First-principles data

triclinic ScY₃La₄O₁₂ in P1̄, No. 2 by DFT (PBEsol) (remark: doubtful) -> harmonic mean of the directional hole effective masses 1.612 m_e
rhombohedral SnPbLa₂O₆ in R3, No. 146, Cl-on-O substitution (3-fold site), 1 out of 24 by HSE06 hybrid DFT (remark: doubtful) -> substitutional energy 3.13 eV
monoclinic Mo₈W₂Ta in C2/m, No. 12, (001) surface plane, 5.9 Å thick film by optPBE-vdW -> N(E) within ~0.2 eV of E_F 1.068 states/eV per atom
tetragonal Al₂ZnCu₄Sc in P4/mmm, No. 123 by DFT (PBEsol) -> N(E) within ~0.4 eV of E_F 0.384 states/eV per atom
AlAuClBr₃, S-on-Br substitution (site 2 of 3) in a sheet, 1 out of 18 by HSE06 hybrid DFT (remark: doubtful) -> ionisation energy 7.46 eV
trigonal PdRh₂ in P3̄m1, No. 164 by DFT (PBEsol) -> N(E) within ~0.4 eV of E_F 1.554 states/eV per atom
tetragonal Co₂HfB₂ in I4/mmm, No. 139, P-on-B substitution, 1 out of 10 by HISS -> N(E) within ~0.4 eV of E_F 0.199 states/eV per atom
tetragonal CuPt₂Ti in P4/mmm, No. 123 by DFT (PBEsol) -> N(E) within ~0.2 eV of E_F 0.383 states/eV per atom, avg. Fermi velocity v_F 5.057 10⁵ m/s, stiffness matrix element C11 245.0 GPa, stiffness matrix element C12 247.2 GPa, stiffness matrix element C13 147.9 GPa, stiffness matrix element C33 441.6 GPa
Cr2Co5Ir in I4/mmm by HISS (remark: doubtful: the cell isn't fully relaxed) -> calculated band gap 0.00 eV
tetragonal CdNa₂SiSe₄ in I4̄2m, No. 121 by vdW-DF3-opt2 -> conduction-band effective mass 0.19 m_e
tetragonal AlZn₄Ti₅ in P4/mmm, No. 123, (110) surface plane, 7.9 Å thick film by HISS -> magnetic moment 0.73 μ_B/atom
monoclinic HgCsBrI₂ in P2₁/m, No. 11 by r2SCAN meta-GGA -> mean atomic volume 47.1 Å^3/atom
monoclinic Cu₃Pt₂Co₂ in C2/m, No. 12, (001) surface plane, 11.9 Å thick film by HISS (remark: doubtful: it includes the strain energy of another functional's geometry) -> surface energy 1.58 J m⁻²
tetragonal Ag₈Pt in I4/mmm, No. 139, Li-on-Ag substitution (next to 10 Ag and 2 Pt), 1 out of 24 by BEEF-vdW (remark: doubtful: it includes the strain energy of another functional's geometry) -> substitutional energy -0.72 eV
rhombohedral Cu₄BaAs₂ in R3̄m, No. 166, (101̄0) surface plane, 4.8 Å thick film by HSE06 hybrid DFT (remark: doubtful: it includes the strain energy of another functional's geometry) -> surface energy 1.04 J m⁻²
GaPt₂Sc₂, (100) thin film, thickness ≈ 8 Å, indices referred to the ordered cell by HSE12s+SOC -> work function φ 4.25 eV
monoclinic HfSi₃Ge₃C₇ in Cm, No. 8 by r2SCAN meta-GGA -> average distance between Si and its 4 nearest neighbours 1.902 Å, average distance between Ge and its 4 nearest neighbours 1.990 Å
Ge5Si in P21/m by PET-MAD-S 1.6 (machine-learned potential) (remark: without LO-TO splitting) -> highest-frequency Γ mode without LO–TO splitting 383 1/cm
rhombohedral Ga₄InP₂Sb₃ in R3m, No. 160, (112̄0) surface plane, 8.4 Å thick film by DFT-LDA -> E_vac − E_CBM 4.16 eV
stannite ZnCu₂GeSe₄ in I4̄2m, No. 121, Li-on-Cu substitution, 1 out of 8 by HSE06 hybrid DFT -> calculated largest gap near E_F 1.006 eV, calculated HOMO-LUMO gap 1.006 eV; vs experiment: undoped ZnCu2GeSe4 (tetragonal): band gap 1.63 eV
monoclinic BiCdS₂Cl in C2/m, No. 12, (110) surface plane, 11.3 Å thick film by r2SCAN meta-GGA -> E_vac − E_CBM 3.84 eV
tetragonal Au₃NbZr₄ in P4/mmm, No. 123, W-on-Nb substitution, 1 out of 4 by r2SCAN+SOC -> N(E) within ~0.4 eV of E_F 1.047 states/eV per atom
cubic Ti₄P₃ in I4̄3d, No. 220, neutral P on the Ti site, supercell size: 28 atoms, chemical potential limit: P-rich by r2SCAN meta-GGA -> E_f 0.92 eV
Sn2SSe2Te in Imm2, Sb substituting for Sn (next to 1 S, 3 Se and 2 Te), 1 in 12 by DFT-LDA -> N(E) within ~0.4 eV of E_F 0.252 states/eV per atom
monoclinic GaAu₂Mg₃Ca₂ in Cm, No. 8, (010) surface plane, 6.5 Å thick film by SOGGA -> work function φ 3.28 eV
tetragonal NiRu₂Sc₃ in P4/mmm, No. 123, Zn-on-Ni substitution, 1 out of 4 by WC -> N(E) within ~0.4 eV of E_F 0.523 states/eV per atom
trigonal PdLi₂I₆ in P3̄1m, No. 162 by r2SCAN+D3(BJ) -> mean atomic volume 32.5 Å^3/atom
rhombohedral PtBa₂ in R3̄m, No. 166, (112̄0) surface plane, 6.8 Å thick film by DFT (PBEsol) -> N(E) within ~0.2 eV of E_F 0.677 states/eV per atom
tetragonal Cu₅Pt₄ in I4/mmm, No. 139, (001) surface plane, 5.7 Å thick film by PET-OMat-S (machine-learned potential) -> surface energy 1.79 J m⁻²
Na3AuO2 in P42/mnm by HSE06 hybrid DFT -> unit-cell edge length a 9.707 Å, c lattice constant 4.575 Å; vs experiment: a = 9.705, c = 4.578 Å (diffraction)
monoclinic Sn₅PbTe₆ in C2/m, No. 12, (010) surface plane, 6.7 Å thick film by HSEsol (remark: doubtful) -> work function φ 4.65 eV
NaTl2CrCl6 in P-3m1, (10-10) surface, 11.9 Å film by r2SCAN meta-GGA -> magnetic moment 0.30 μ_B/atom